Calculated properties

V3O4 [Fd-3m] by PET-OMat-S (machine-learned potential) (remark: not the ground state) → volume 11.5 Å³ per atom
L12 Au$_3$Pt by r2SCAN → volume 16.9 Å³ per atom
rhombohedral Al$_2$As$_5$In$_5$P$_2$ [#160] by GFN1-xTB (tight binding) → volume 25.4 Å³ per atom
orthorhombic zirconium orthogermanate (ZrGeO$_4$) [#65], +3% uniaxial strain along [100] by PET-OMAD-S (machine-learned potential) → volume 11.3 Å³ per atom [experiment: unstrained ZrGeO4 (I41/a): volume = 10.41 Å³/atom (diffraction)]